fcc Ir [Fm-3m], +1.6% biaxial strain in the (111) plane | PET-OMAD-S (machine-learned potential) | average volume per atom: 14 Å³/atom; vs experiment: unstrained Ir (Fm-3m): volume 14.15 Å³/atom (diffraction)
LiTa$_2$ [P2$_1$/m], at 15 GPa | GGA-PBEsol | average volume per atom: 15 Å³/atom
Sn5Si7 [P3m1] | GFN1-xTB (tight binding) | average volume per atom: 26 Å³/atom
FNPbSnSr$_6$ [F-43m] | PBEsol+D3(BJ) | average volume per atom: 27 Å³/atom
2H-aluminum monophosphide | PET-OMAD-S (machine-learned potential) | average volume per atom: 20 Å³/atom
NaO$_2$Y [C2/m] | r²SCAN | average volume per atom: 14 Å³/atom; vs experiment: NaO2Y (C2/c): volume 13.62 Å³/atom (diffraction)
Ga$_3$NSb$_2$ [F222] | LDA | average volume per atom: 21 Å³/atom
zinc metal [C2/m] | r²SCAN | average volume per atom: 14 Å³/atom; vs experiment: Zn (P63/mmc): volume 15.21 Å³/atom (diffraction)
As$_4$Au$_2$Ba$_3$Hg$_2$ [P-3m1] | HSE06 | average volume per atom: 28 Å³/atom
LaN$_2$OTa [Ima2] | r²SCAN | average volume per atom: 13 Å³/atom
CuIn [P6$_3$/mmc], +3% axial strain in the [1-100] direction | rMS-RPBEl | average volume per atom: 19 Å³/atom
wurtzite zinc monoxide, (10-10) biaxial strain, ε = +1.2% | MACE-MPA-0 (machine-learned potential) | average volume per atom: 13 Å³/atom; vs experiment: unstrained ZnO (P63mc): volume 11.80 Å³/atom (diffraction)